Simulation summary

* AlB2-type chromium diboride: vdW-DF2 enthalpy of formation -0.21 eV/atom [measured: formation enthalpy -130 kJ/mol (298 K)]
* rhombohedral LuFe2O4 [R-3m]: optB88-vdW (remark: in its own antiferromagnetic order) net magnetization 0.00 μ_B/atom [measured: net moment 0.414 μB/atom (a saturated moment, from the magnetisation)]
* cubic iron(II) chromite [Fd-3m]: DFT (LDA) V/N 9.6 A^3/atom [measured: volume 10.50 Å³/atom (diffraction)]
* rutile titania [P4_2/mnm]: DFT-HSE06 cell length a 4.581 Å, lattice constant c 2.944 Å [measured: a = 4.59 Å (tP6)]
* Fe2TiO4 [Imma]: BLYP G_iso 45.9 GPa, isotropic Young's modulus 125 GPa, orientation-averaged Poisson's ratio 0.360
* BaTiSi3O9 [P-6c2]: vdW-DF-cx enthalpy of formation -3.03 eV/atom
* B1 sodium fluoride, at the r²SCAN equilibrium geometry: r²SCAN with independent particles and r²SCAN's gap optical dielectric constant 1.83 [measured: electronic permittivity 1.7 (from n squared)]
* NbMn2 Laves phase: vdW-DF2 (remark: in its own antiferromagnetic order) net magnetization 0.00 μ_B/atom